| Compound | Space group | Case | Method | Atomic volume [Å3/atom] | measured |
|---|---|---|---|---|---|
| ordered Ni3Ge0.5Si0.5 | P4/mmm, #123 | -3% equibiaxial strain in (001) | PBEsol | 10 | - |
| chalcopyrite AgGaSe2 | I-42d | - | LDA | 24 | volume = 24.42 Å³/atom (diffraction) |
| LiAs | P4/mmm, #123 | - | PET-OMAD-S (machine-learned potential) | 16 | LiAs (P21/c): volume = 18.01 Å³/atom (diffraction) |
| ordered InP0.8As0.2 | R3m, #160 | - | LDA | 25 | - |